Mg4CuS5 (space group I4/mmm, no. 139) by SevenNet-0 (machine-learned potential) -> formation energy -1.11 eV per atom
HfWN2 (space group P-6m2) by PBEsol -> volume 10.8 Å³ per atom
IrIn (space group Pm-3m, no. 221) by PBE -> volume 17.3 Å³ per atom
LiCu2P2 (space group I4/mmm, no. 139), -1.2% [001] uniaxial strain by PBE (remark: doubtful) -> mean transverse strain 0.265 %
anatase-type ZrO2, -0.5% [001] uniaxial strain by LDA -> calculated smallest direct gap 4.055 eV [experimental value: unstrained ZrO2 (monoclinic, P21/c): smallest direct gap = 5.3 eV (electron energy loss spectroscopy)]
LiPF4 (space group P-43m, no. 215) by rSCAN -> formation energy -2.15 eV per atom
ScBN2 (space group R3) by PBE+D3(BJ) -> calculated band gap 0.60 eV
InScO3 (space group C2/m) by RPBE -> hole mass (harmonic mean over directions) 2.886 m_e
beta-cristobalite SiO2 (space group I-42d, no. 122), (001) biaxial strain, ε∥ = +1.5%, ε⊥ = 0 by HSE06@PBE -> calculated band gap 7.43 eV [experimental value: unstrained SiO2 (phase not stated): band gap = 9.0 eV (300 K)]
AlGaB2N4 (space group P-42m, no. 111) by PBE0@PBE -> calculated smallest direct gap 5.306 eV
SrCaCu2Sb2 (space group P-3m1, no. 164), -1% [0001] uniaxial strain by PBE (remark: doubtful) -> density of states within about 0.2 eV of the Fermi level 0.060 states/eV per atom
cuprite (Cu2O), ε = +4.5% along [110], all other strain components zero by PBE -> calculated smallest direct gap 0.263 eV [experimental value: unstrained Cu2O (Pn-3m): band gap = 2.0 eV (0 K)]
Mn2P (space group P-62m, no. 189), in the ferromagnetic phase by PBEsol (remark: doubtful: the average over energy may be far from the value at the Fermi level itself, and can even change the other way) -> density of states within about 0.2 eV of the Fermi level 0.882 states/eV per atom
Mg3Al2N4 (space group C2/c, no. 15), +3% [001] uniaxial strain by PBE -> volume 11.3 Å³ per atom
cubic SrTiO3 (space group Pm-3m, no. 221) by PBE -> formation energy -3.15 eV per atom [experimental value: formation enthalpy = -1672.4 kJ/mol (298 K)]
Sn2Cd3Se4Te (space group I4mm, no. 107) by LDA -> density 6.970 g/cm³, mean distance to the nearest neighbour 2.806 Å, lattice constant a 4.098 Å, lattice constant c 28.89 Å, mean distance from the Cd site to its 6 nearest neighbours 2.878 Å
TlNaSn2I6 (space group P4/mmm, no. 123) by r2SCAN -> calculated smallest direct gap 0.253 eV
AgNi2Al (space group F-43m), at 6 GPa by PBE -> volume 12.8 Å³ per atom
Ba2TiNbO6 (space group P4/mmm) by MACE-MPA-0 (machine-learned potential) -> shear modulus (Hill average) 87.57 GPa, Young's modulus (Hill average) 221.8 GPa, elastic constant C11 285.7 GPa, elastic constant C12 96.85 GPa, elastic constant C13 98.73 GPa, elastic constant C33 263.4 GPa
GaSn2N (space group P63/mmc) by PET-OMAD-S (machine-learned potential) -> elastic constant C44 15.37 GPa, Poisson's ratio (Hill average) 0.347, longitudinal speed of sound in a polycrystal 3.508 km/s, transverse speed of sound in a polycrystal 1.696 km/s, elastic Debye temperature 213.8 K
MoSeTe (space group Pm, no. 6), +1% [001] uniaxial strain by rev-vdW-DF2 -> calculated band gap 0.77 eV
HfTaV4 (space group R-3m, no. 166), under biaxial strain of -4.5% in the (11-20) plane by TPSS (remark: doubtful) -> density of states within about 0.4 eV of the Fermi level 1.297 states/eV per atom
Hf5CuSn3 (space group P6_3/mcm, no. 193), (0001) biaxial strain, ε∥ = +2%, ε⊥ = 0 by r2SCAN -> calculated band gap 0.00 eV
CdMgW2O8 (space group P2, no. 3) by PET-OMat-S (machine-learned potential) -> bulk modulus 124 GPa
TaMoPt2Se8 (space group P-6m2, no. 187) by rev-vdW-DF2 -> volume 21.2 Å³ per atom
SiGe (space group Imm2) by PBEsol -> hole mass (harmonic mean over directions) 0.149 m_e
SnGeSSe (space group Pmc21) by PBE (remark: doubtful) -> mean electron effective mass 0.32 electron masses
2H-WSe2 (space group P6_3/mmc, no. 194) by LDA -> calculated band gap 0.84 eV [experimental value: band gap = 1.2 eV (indirect)]
Sn4GeSiO8 (space group P3m1, no. 156) by HSE06@PBE -> calculated smallest direct gap 2.210 eV
Y2Sc2InN5 (space group I4mm, no. 107), under biaxial strain of -1% in the (001) plane by MACE-MPA-0 (machine-learned potential) -> volume 13.1 Å³ per atom
K2ClBr (space group R-3m), +2.25% biaxial strain in the (0001) plane by HSE06@PBE -> calculated smallest direct gap 5.815 eV
BN (space group P-6m2, no. 187), optimized from the WC prototype by LDA -> density of states within about 0.2 eV of the Fermi level 0.208 states/eV per atom, mean Fermi velocity 8.820 10⁵ m/s, energy relative to the P-6m2 structure 2470 meV/atom